Calculated properties

Crystal & Space group & System & Method & Remark & Result & observed \\
\hline
B19 TiPt & Pmma & -2% biaxial strain in the (001) plane & r2SCAN+SOC & - & density of states within about 0.2 eV of the Fermi level 0.796 states/eV per atom; mean Fermi velocity 3.835 10⁵ m/s; energy relative to the unstrained cell 16.79 meV/atom; mean in-plane stress, positive in tension -9.053 GPa & - \\
MgZnCd5Te7 & Cm & - & HSE & - & shortest distance from Cd to its first shell of neighbours 2.831 Å; longest distance from Cd to its first shell of neighbours 2.843 Å & - \\
SrNiAuZn2 & Cmcm & - & r²SCAN & doubtful & energy of mixing from SrAu2Zn2 and SrNi2Zn2 in the I4/mmm structure -15.01 meV/atom & - \\
BaSr$_{3}$Co$_{2}$Pd$_{2}$N$_{2}$ & Fmmm & +0.5% biaxial strain in the (010) plane & GGA-PBEsol & - & volume 20.3 Å³/atom & - \\
VIr3 & Pm-3m & at 9 GPa & HSE12+SOC & - & density of states within about 0.2 eV of the Fermi level 0.299 states/eV per atom; mean Fermi velocity 6.826 10⁵ m/s & - \\
SrLaAuSTe$_{2}$ & Cmcm & - & HSE & - & calculated smallest direct gap 1.460 eV & - \\
strontium indium oxide Sr$_{3}$InO & Pm$\bar{3}$m & - & HSE & - & volume 28.5 Å³/atom & - \\
intermetallic V$_{3}$Mo$_{3}$Sn$_{2}$ & R32 & on the lattice of V3Mo3Ge2 & GGA-PBEsol & - & density of states within about 0.2 eV of the Fermi level 0.404 states/eV per atom & - \\
intermetallic Au$_{2}$AgCu & P4/mmm & - & GGA-PBEsol & - & resistivity times mean free path, ρλ (mean over directions) 8.798 10⁻¹⁶ Ω m²; resistivity times mean free path, ρλ (in the basal plane) 8.047 10⁻¹⁶ Ω m²; resistivity times mean free path, ρλ (along c) 10.82 10⁻¹⁶ Ω m²; Poisson's ratio (Hill average) 0.399; longitudinal speed of sound in a polycrystal 3.654 km/s; transverse speed of sound in a polycrystal 1.497 km/s & - \\
intermetallic Co$_{2}$PdPt$_{5}$ & I4/mmm & +1.2% uniaxial strain along [001] & MACE-MPA-0 (machine-learned potential) & - & lowest optical phonon at the zone centre (negative if imaginary) 46.79 cm⁻¹ & - \\
CaZnSn & F-43m & - & GGA-PBEsol & - & volume 23.9 Å³/atom & CaZnSn (P63mc): volume 23.86 Å³/atom (diffraction) \\
CaAuZn2Si & I4mm & -1.2% uniaxial strain along [100] & GGA-PBEsol & - & lowest optical phonon at the zone centre (negative if imaginary) 85.12 cm⁻¹ & - \\
lanthanum manganese cobalt germanide LaMnCoGe$_{2}$ & I$\bar{4}$m2 & - & DFT-LDA & - & density of states within about 0.4 eV of the Fermi level 1.000 states/eV per atom; spin polarisation near the Fermi level -7.21 %; largest spin moment on one atom 2.534 μB & - \\
intermetallic NiAgCu$_{2}$ & P4mm & - & GGA-PBEsol & without LO-TO splitting & highest zone-center phonon frequency 260 cm-1 & - \\
hafnium niobium platinum sulfide HfNbPtS$_{6}$ & P3m1 & - & DFT-LDA & - & density of states within about 0.2 eV of the Fermi level 0.287 states/eV per atom & - \\
intermetallic LaPtZnAl$_{2}$ & I4mm & - & r2SCAN+D3(BJ)-ATM & - & density of states within about 0.2 eV of the Fermi level 0.513 states/eV per atom & - \\
rhodium platinum silicide RhPtSi & F$\bar{4}$3m & - & r²SCAN & - & density 12.18 g/cm³; mean distance to the nearest neighbour 2.435 Å; lattice constant a 5.624 Å; mean distance from the Rh site to its 4 nearest neighbours 2.435 Å & - \\
Al5P3NSb & R3m & - & GGA-PBEsol & without LO-TO splitting & highest zone-center phonon frequency 656 cm-1 & - \\
Ba$_{2}$CdTeO$_{6}$ & R$\bar{3}$ & +1.2% biaxial strain in the (0001) plane & TASK & - & calculated smallest direct gap 2.498 eV & unstrained Ba2CdTeO6 (I4/m): band gap 3.3 eV (powder, diffuse reflectance) \\
B8 MgTe & - & +1.5% biaxial strain in the (0001) plane, other dimensions held & r2SCAN+D3(BJ)-ATM & - & calculated smallest direct gap 2.493 eV & unstrained MgTe (F-43m): band gap 3.5 eV (quoted in the Experimental column of Table 1) \\
intermetallic TiCr$_{2}$ & Fd$\bar{3}$m & - & GGA-PBEsol & - & density of states within about 0.4 eV of the Fermi level 0.653 states/eV per atom & - \\
zinc titanium fluoride ZnTiF$_{6}$ & Fm$\bar{3}$m & +1.5% biaxial strain in the (001) plane & HSE06+BSE & - & binding energy of the lowest direct exciton 2.808 eV; energy of the lowest bright exciton 4.591 eV; refractive index at 589 nm with excitons 1.605 & - \\
cesium strontium fluoride Cs$_{2}$SrF$_{4}$ & I4/mmm & +0.5% biaxial strain in the (001) plane & HISS+SOC & - & volume 24.2 Å³/atom & - \\
intermetallic WMo$_{3}$ & Cmmm & - & PET-MAD-S 1.6 (machine-learned potential) & without LO-TO splitting & highest zone-center phonon frequency 219 cm-1 & - \\